DFT results

formula; symmetry; system; measured; theory; remark; result
BaSrRhGe (barium strontium rhodium germanide); #160; -; -; hybrid DFT (HSE06); -; average DOS within approximately ±0.4 eV of the Fermi level 0.778 states/eV per atom
Ga₂PAs; #6; tin at the phosphorus position (Sn_P) (site 1 of 4), 1 in every 8 substituted; -; DFT (r2SCAN); -; "a-axis lattice constant 6.814 Å; b 3.965 Å; unit-cell edge length c 13.21 Å; avg. dopant–NN distance (4 neighbors) 2.558 Å; lattice volume change on a per-atom basis 2.369 %"
FeSi2; Cmce; Ta substituting for Fe (site 2 of 2), 1 in 16; -; DFT (r2SCAN); -; "a-axis lattice constant 9.874 Å; b 7.775 Å; unit-cell edge length c 7.800 Å; avg. dopant–NN distance (8 neighbors) 2.545 Å; lattice volume change on a per-atom basis 2.114 %"
zircon-type ScVO4; I41/amd; -; optical gap 3.49 eV (77 K, lowest band of the luminescence excitation spectrum); M06-SX; -; computed bandgap energy 4.88 eV
Ge5Si; R32; -; -; DFT (r2SCAN); -; "computed max. energy gap near EF 0.330 eV; computed occupied-unoccupied gap 0.330 eV"
MgLaZn2In; I-4m2; (100) surface, 8.8 Å film; -; hybrid DFT (HSE06); -; E_vac − EF 3.56 eV
AgAlSeS; #24; -; -; DFT (r2SCAN); doubtful: the cell is unstable against strain in DFT; "polycrystalline shear modulus in the Voigt-Reuss-Hill approximation 17.02 GPa; VRH-averaged elastic modulus E 46.89 GPa; VRH Poisson's ratio 0.378; longitudinal sound velocity vl (polycrystalline) 4.393 km/s; speed of sound (shear waves, polycrystal) 1.948 km/s; elastic Debye temperature θD 231.0 K"
intermetallic Sc₄PtAu₂Zn; #166; gallium at the platinum position (Ga_Pt), 1 in every 4 substituted; -; DFT (r2SCAN); -; "a-axis lattice constant 4.737 Å; unit-cell edge length c 23.29 Å; avg. dopant–NN distance (8 neighbors) 2.916 Å; lattice volume change on a per-atom basis 0.397 %"
intermetallic Ta₂NbW₄; #8; hafnium at the tantalum position (Hf_Ta) (8-fold site), 1 in every 8 substituted; -; hybrid DFT (HSE06); doubtful: it includes the strain energy of another functional's geometry; substitution energy 0.95 eV
intermetallic Ru₂Rh₃Pt₄; #12; -; -; r2SCAN+SOC; -; average DOS within approximately ±0.2 eV of the Fermi level 1.197 states/eV per atom
intermetallic NbIr; #51; (001) surface, 9.6 Å thin film; -; DFT (PBEsol); -; average DOS within approximately ±0.4 eV of the Fermi level 0.937 states/eV per atom
intermetallic IrNi; #141; (001) surface, 7.5 Å thin film; -; DFT (PBEsol); -; E_vac − EF 5.46 eV
BaY2O4; Cmcm; neutral H interstitial, 28-atom cell, from the pure elements; -; DFT (PBEsol); -; formation enthalpy 2.09 eV
NaLi₂Sb (sodium lithium antimonide); #225; neutral lithium-on-antimony antisite defect (Li_Sb), calculated in a cell of 32 atoms; -; hybrid DFT (HSE06); doubtful; "total spin magnetic moment of the cell 0.250 μB; highest spin moment of any atom 0.008 μB"
ZrNb3V8; P3m1; -; -; DFT (r2SCAN); -; "a-axis lattice constant 5.121 Å; unit-cell edge length c 8.132 Å"
Mn₂AuS₄ (manganese gold sulfide); #227; -; -; HISS; -; "average DOS within approximately ±0.4 eV of the Fermi level 0.299 states/eV per atom; spin polarization P close to the Fermi level 99.14 %; highest spin moment of any atom 4.138 μB"